Calculated properties

ordered K<sub>0.25</sub>Rb<sub>0.75</sub>LiTe (space group I4mm, no. 107), -0.5% biaxial strain parallel to (001)
functional: N12
remark: doubtful
m<sub>h</sub>* (harmonic average over directions): 0.810 m_0

ZrHg<sub>2</sub>Sb (space group I-4m2, no. 119), -0.8% biaxial strain parallel to (001)
functional: r²SCAN
calculated band-gap energy: 0.00 eV

L12 Pt<sub>3</sub>Ga (space group Pm-3m, no. 221), strained +2.25% in shear between [110] and [001]
functional: LDA
density of electronic states g(E) within roughly 0.2 eV on either side of the Fermi level: 0.643 states/eV per atom
average Fermi velocity: 3.512 10⁵ m/s
strain energy: 2.764 meV/atom
τ: 2.622 GPa

MnAl<sub>4</sub> (space group I4/m, no. 87)
functional: LDA
remark: doubtful: it relaxed to a cell whose proportions differ from the given one's by over 8%
magnetic moment: 0.00 μB/atom

Li<sub>2</sub>CdGeSe<sub>2</sub>Te<sub>2</sub> (space group Fmm2, no. 42)
functional: PET-OMAD-S (machine-learned potential)
remark: without LO-TO splitting
highest-frequency Γ mode without LO–TO splitting: 385 1/cm

TiNb<sub>3</sub>S<sub>4</sub>Se<sub>4</sub> (space group P3m1, no. 156)
functional: vdW-DF-cx
density of electronic states g(E) within roughly 0.4 eV on either side of the Fermi level: 0.637 states/eV per atom
largest single-site spin moment (m<sub>max</sub>): 0.002 μ_B

W<sub>3</sub>As<sub>4</sub> (space group I4/mmm, no. 139)
functional: PET-OMAD-S (machine-learned potential)
K<sub>0</sub>: 159 GPa

NbVTi<sub>4</sub>Si<sub>2</sub>C<sub>8</sub> (space group Pm, no. 6)
functional: r2SCAN+rVV10
density of electronic states g(E) within roughly 0.4 eV on either side of the Fermi level: 0.323 states/eV per atom

CoPd3Ge2 (space group P3m1), on the lattice of CoNi3Ge2
functional: GGA-PBEsol
average nearest-neighbor distance: 2.335 angstrom
mean distance between the Pd site and its first-shell neighbors: 2.571 angstrom

Zr<sub>2</sub>N<sub>2</sub>O (space group I4/mmm, no. 139), +3% equibiaxial strain in (100), other strain components zero
functional: GGA-PBEsol
average nearest-neighbor distance: 2.074 angstrom
minimum first-shell distance around N: 2.177 angstrom
first-shell N bond distance (max.): 2.204 angstrom

Sn<sub>3</sub>PtSSe<sub>7</sub> (space group Cm, no. 8)
functional: r2SCAN+rVV10
lattice parameter a: 24.89 angstrom
unit-cell parameter b: 3.776 angstrom
c lattice constant: 6.529 angstrom
theoretical density: 6.355 g/cm³
average nearest-neighbor distance: 2.602 angstrom
conventional unit cell angle β: 104.7 deg

Sn<sub>3</sub>F<sub>8</sub> (space group P2<sub>1</sub>/c, no. 14)
functional: r2SCAN+rVV10
G<sub>H</sub>: 18.12 GPa
Young's modulus E in the Hill approximation: 45.76 GPa
Hill-averaged Poisson ratio: 0.263

Ti<sub>3</sub>Ru<sub>2</sub>Tl<sub>3</sub> (space group P-62m, no. 189)
functional: r²SCAN
average volume per atom: 18.1 A^3/atom

Na<sub>8</sub>Mo<sub>2</sub>N<sub>4</sub>SO<sub>3</sub> (space group P1, no. 1), P = 2.5 GPa
functional: HSE
calculated lowest direct bandgap: 3.642 eV

CdCoC<sub>4</sub>N<sub>4</sub>Se<sub>4</sub> (space group I-4, no. 82)
functional: TASK
largest single-site spin moment (m<sub>max</sub>): 2.630 μ_B

CoCuIn (space group I4mm, no. 107), P = 4 GPa
functional: GGA-PBEsol
density of electronic states g(E) within roughly 0.2 eV on either side of the Fermi level: 0.650 states/eV per atom
average Fermi velocity: 3.032 10⁵ m/s

Cd<sub>2</sub>ZnSe<sub>2</sub>Te (space group P3m1, no. 156)
functional: GGA-PBEsol
K<sub>0</sub>: 52 GPa

La<sub>3</sub>Au<sub>3</sub>Sb<sub>2</sub>AsH<sub>3</sub> (space group R3, no. 146)
functional: WC
remark: doubtful: it includes the strain energy of another functional's geometry
E<sub>f</sub>: -0.78 eV per atom

CoAu<sub>2</sub>CuIn (space group P3m1, no. 156)
functional: r²SCAN
magnetic moment: 0.37 μB/atom

POCl<sub>3</sub> (space group Pmn2<sub>1</sub>, no. 31)
functional: HSE06+D3
calculated band-gap energy: 6.44 eV

NpSi (space group P2<sub>1</sub>/m, no. 11), +4.5% equibiaxial strain in (100), other strain components zero
functional: MS-B86bl
density of electronic states g(E) within roughly 0.4 eV on either side of the Fermi level: 2.271 states/eV per atom
largest single-site spin moment (m<sub>max</sub>): 3.961 μ_B

ZrNbPt<sub>2</sub>Pd<sub>4</sub> (space group P4/mmm, no. 123)
functional: HSE
remark: doubtful: it includes the strain energy of another functional's geometry
E<sub>f</sub>: -0.78 eV per atom

C<sub>6</sub>H<sub>8</sub>O<sub>5</sub> (space group P2/c, no. 13)
functional: HSE06+D3
average volume per atom: 8.2 A^3/atom
measured: volume 8.54 Å³/atom (203 K, diffraction)

CuMoFe2Pt4 (space group P4/mmm), -0.75% biaxial strain in the (001) plane
functional: TM
magnetic moment: 0.85 μB/atom